AK13 predicts that BeZnSi2Sb4 (I-4) has a hole mass (harmonic mean over directions) of 0.179 m_e.
DFT-r2SCAN predicts that Zn2PBr (I-42d) (-1.5% uniaxial strain along [001]) has a static dielectric constant of 12.8.
DFT-r2SCAN predicts that SrNiCl6 (R-3m) (remark: doubtful) has a mean electron effective mass of 0.46 m_e.
DFT-PBEsol predicts that NaTlFe₂Se₄ (#5) has an elastic Debye temperature of 126.9 K.
PET-OMat-S (machine-learned potential) gives ZrPdGa (#187) a lowest optical phonon at the zone centre (negative if imaginary) of 90.68 cm⁻¹.
DFT-HSE06 gives AuCd (#166) a density of states within about 0.2 eV of the Fermi level of 0.262 states/eV per atom.
DFT-HSE06 predicts that SnGe4S2Se3 (R3m) has a formation energy of -0.20 eV/atom.
GFN1-xTB (tight binding) predicts that hexagonal boron nitride (+0.5% strain applied along the [112̄0] axis) has an energy relative to the unstrained cell of 0.552 meV/atom and a uniaxial stress, positive in tension of 3.791 GPa.
DFT-HSE06 predicts that ordered Ga₀.₂₅Al₀.₇₅P₀.₇₅Sb₀.₂₅ (#156) has an elastic constant C13 of 37.19 GPa, an elastic constant C33 of 169.3 GPa, an elastic constant C44 of 36.01 GPa, a Poisson's ratio (Hill average) of 0.258, a Vickers hardness (empirical estimate) of 6.755 GPa and a longitudinal speed of sound in a polycrystal of 6.381 km/s.
r2SCAN50 gives MgHg₂Zn₃S₆ (#8) a calculated band gap of 4.67 eV.
r2SCAN+rVV10 gives CoNiHg₂ (#123) a net magnetic moment of 0.43 μB/atom.
DFT-PBEsol gives Sn₂GePb₅ (#6) ((001) biaxial strain, ε = +3%) (remark: doubtful) an energy relative to the unstrained cell of 12.07 meV/atom.
DFT (LDA) gives ordered Hf₀.₅Zr₀.₅S₂ (#10) (-2% strain applied along the [010] axis) a calculated smallest direct gap of 0.730 eV.
DFT-PBEsol gives ordered Ti₀.₂Zr₀.₈ (#87) a phonon-limited resistivity at 300 K of 56.1 μΩ cm.
r2SCAN+rVV10 predicts that VCrTi₂Ta₂C₆ (#5) (remark: doubtful) has a formation energy of -0.71 eV/atom.
DFT-r2SCAN gives ordered InSn₀.₅Ge₀.₅Se₂ (#10) a density of states within about 0.2 eV of the Fermi level of 0.406 states/eV per atom, a shear modulus (Hill average) of 22.39 GPa, a Young's modulus (Hill average) of 59.40 GPa, a Poisson's ratio (Hill average) of 0.327, a longitudinal speed of sound in a polycrystal of 3.768 km/s and a transverse speed of sound in a polycrystal of 1.911 km/s.
PET-OMat-S (machine-learned potential) predicts that K₂Na₂Cd₄Bi₃As (#107) has a bulk modulus of 18 GPa.
PBEsol+D3 gives Be₂CuGaS₄ (#121) (remark: doubtful) a hole mass (harmonic mean over directions) of 0.600 m_e.
DFT-r2SCAN predicts that ordered ZnSe₀.₄Te₀.₆ (#160) has a density of 5.499 g/cm³, a mean distance to the nearest neighbour of 2.539 Å, a lattice constant a of 4.204 Å, a lattice constant c of 51.35 Å and a mean distance from the Zn site to its 4 nearest neighbours of 2.574 Å.
DFT-HSE06 predicts that chalcopyrite AgFeSe2 (I-42d) has a formation energy of -0.41 eV/atom.
DFT-r2SCAN gives Nb₂MoAl (#40) (using the W₂MoAl cell parameters) (remark: doubtful) a phonon-limited resistivity at 300 K of 109.4 μΩ cm.
DFT-HSE06 gives In₄BAs₂PSb₂ (#8) ((001) biaxial strain, ε = -2.4%) a calculated band gap of 0.40 eV.
PBEsol+D3(BJ) gives ordered BaAl₁.₅In₀.₅O₄ (#143) a mean electron effective mass of 0.47 m_e.
DFT-PBEsol predicts that MgPbCdSnTe₄ (#10) has a volume of 29.4 Å³/atom.
DFT-r2SCAN predicts that Cu₂CdSiS₂Se₂ (#42) (under an applied pressure of 1 GPa) has a lowest optical phonon at the zone centre (negative if imaginary) of 49.39 cm⁻¹.
DFT-r2SCAN predicts that SnSi₅ (#119) (remark: without LO-TO splitting) has a highest zone-center phonon frequency of 482 cm-1.
PET-OMat-S (machine-learned potential) gives ordered Cd₀.₄Hg₀.₄Zn₀.₂S (#119) an elastic constant C44 of 27.12 GPa, a Poisson's ratio (Hill average) of 0.346, a longitudinal speed of sound in a polycrystal of 3.759 km/s, a transverse speed of sound in a polycrystal of 1.825 km/s and an elastic Debye temperature of 208.3 K.
DFT-HSE06 predicts that La₄Ga₂O (#139) has a lowest optical phonon at the zone centre (negative if imaginary) of 11.17 cm⁻¹.
r2SCAN+SOC predicts that CdSnS₃ (#148) (remark: doubtful: it includes the strain energy of another functional's geometry) has a formation energy of -0.58 eV/atom.
r2SCAN+D3(BJ) predicts that beta-gallium(II) selenide (remark: doubtful: the differences between the cells may be largely numerical noise or rounding; without LO-TO splitting) has a highest zone-center phonon frequency of 314 cm-1. Experimentally, GaSe (P63/mmc) has a highest zone-centre phonon of 306.4 cm⁻¹ (hexagonal layered (beta), single crystal, Raman scattering).
rVV10 gives SnVS₄ (#10) a net magnetic moment of 0.12 μB/atom.
DFT-HSE06 predicts that SrPbTi₂SnO₈ (#8) (remark: without LO-TO splitting) has a highest zone-center phonon frequency of 681 cm-1.